Task: estimate the MACE-MPA-0 (machine-learned potential) result for Ga4Al4N3As5 in Pm.
Answer: lowest optical phonon at the zone centre (negative if imaginary) 52.24 cm⁻¹

Q: What does LDA give for TaCu intermetallic in P-6m2, No. 187?
A: The formation energy is 0.27 eV/atom.

Task: estimate the PBE result for BaMgSeTe in R3m.
Answer: volume 31.5 Å³/atom

Q: What does PBEsol give for LuYMg8Rb2Sb8 in C2/m, No. 12 ((001) biaxial strain, ε_∥ = +2%, ε_⊥ = 0)?
A: The hole mass (harmonic mean over directions) is 0.194 m_e, the energy relative to the unstrained cell is 6.629 meV/atom and the mean in-plane stress, positive in tension is 1.766 GPa.

As measured, MgO (Fm-3m) has a volume of 9.33 Å³/atom (diffraction).
Q: What does PBE give for zinc-blende magnesium oxide?
A: The volume is 12.4 Å³/atom.

Task: estimate the PBEsol result for InNbO4 in P2/c.
Answer: calculated band gap 3.23 eV

Q: What does PBE give for Sc4Ir7Co intermetallic in C2/m, No. 12 (under uniaxial strain of +2.4% in the [001] direction, other dimensions fixed)?
A: The density of states within about 0.4 eV of the Fermi level is 0.880 states/eV per atom.

Q: What does PBE+D4 give for Ga2NP in P-6m2, No. 187 (remark: doubtful)?
A: The density of states within about 0.2 eV of the Fermi level is 0.070 states/eV per atom.

Task: estimate the PBE result for NiCu2Ti intermetallic in F-43m, No. 216.
Answer: formation energy -0.16 eV/atom

Q: What does PET-OMat-S (machine-learned potential) give for sodium antimonide (NaSb) in P4/mmm, No. 123?
A: The lowest optical phonon at the zone centre (negative if imaginary) is 105.5 cm⁻¹.

Q: What does PBEsol give for a sheet of Bi2As2SeTe5?
A: The calculated smallest direct gap is 0.937 eV.

Task: estimate the r2SCAN result for K4Cl3Br in R-3m, No. 166 (biaxially strained by +1% in the (0001) plane).
Answer: volume 32.6 Å³/atom

In the lab, MgTiO3 (R-3) at ambient pressure shows a volume of 10.25 Å³/atom (diffraction).
Q: What does PBEsol give for MgTiO3 in P4mm (at 10 GPa)?
A: The volume is 10.9 Å³/atom.

Experiment gives unstrained NiF2 (P42/mnm) a volume of 11.12 Å³/atom (diffraction).
Q: What does LDA give for rutile nickel fluoride (biaxially strained by +2% in the (001) plane) (remark: doubtful)?
A: The volume is 10.2 Å³/atom.

Q: What does MACE-MPA-0 (machine-learned potential) give for TiMo3 in R-3m?
A: The bulk modulus is 249 GPa.

Task: estimate the PET-OMat-S (machine-learned potential) result for RuFe2Pt intermetallic in P4/mmm, No. 123 (uniaxial [110] strain of -0.8%).
Answer: volume 13.1 Å³/atom

Task: estimate the r2SCAN result for indium gallium aluminum phosphide (InGaAlP3) in Cm, No. 8.
Answer: formation energy -0.54 eV/atom

Task: estimate the MACE-MPA-0 (machine-learned potential) result for 3C-silicon carbide in F-43m, No. 216 (uniaxial [110] strain of +1.2%).
Answer: energy relative to the unstrained cell 1.863 meV/atom and uniaxial stress, positive in tension 4.700 GPa

Q: What does HSE06@PBE give for HfMg4SiO8 in C2/m, No. 12?
A: The calculated band gap is 5.03 eV.

Q: What does PBEsol give for a sheet of TaS2?
A: The lattice constant a is 3.331 Å, the mean distance to the nearest neighbour is 2.461 Å and the height between the outermost atoms is 3.070 Å.

Task: estimate the HSE06@PBE result for MgGeO2 in Amm2, No. 38 (at a pressure of 15 GPa).
Answer: calculated band gap 1.50 eV

Q: What does PBEsol give for 1:2 ordered perovskite barium magnesium niobate?
A: The calculated band gap is 2.83 eV.

Task: estimate the LDA result for gold lead oxide (AuPbO2) in P63/mmc, No. 194.
Answer: density of states within about 0.2 eV of the Fermi level 0.365 states/eV per atom

Task: estimate the optB88-vdW result for NiRu2Ge2Si in P3m1, No. 156 (at a pressure of 6 GPa).
Answer: density of states within about 0.2 eV of the Fermi level 0.950 states/eV per atom